## BaO (P63/mmc), at 6 GPa
HSE results
computed smallest direct gap: 3.419 eV
measured: BaO (NaCl type, Fm-3m) at ambient pressure: smallest direct gap = 3.98 eV (single crystal, 2 K, direct gap at X point)

## TiSiO4 (I-4), -1.5% biaxial strain in the (001) plane
GW (G₀W₀@HSE06) results
remark: doubtful: the result may owe much to the strain of another method's geometry
computed smallest direct gap: 7.746 eV

## Cu3In2GaO6 (C2/m)
HSE results
computed smallest direct gap: 1.860 eV

## SnTiO3 (P21/m)
TASK results
computed smallest direct gap: 2.817 eV

## RbYS2 (P-3m1)
LDA+SOC results
computed smallest direct gap: 2.427 eV

## Cs2SeCl4Br2 (I4/mmm)
DFT-LDA results
computed smallest direct gap: 2.427 eV

## CdZn3O4 (Amm2)
r²SCAN results
computed smallest direct gap: 0.748 eV
measured: CdZn3O4 (alloy, P63mc): band gap = 2.46 eV (film, near-band-edge luminescence)

## Ga2AlP2As (Cm), +1.6% uniaxial strain along [100], other dimensions held
HSE results
computed smallest direct gap: 2.116 eV